Simulation summary

With PBE0@PBE, we obtain for the (10$\bar{1}$0) face of magnesium telluride MgTe (P6$_3$mc) (8.0 Å film) a calculated lowest direct band-gap energy E$_{dir}$ of 3.514 eV. Experimentally, bulk MgTe (F-43m) has a band gap of 3.6 eV.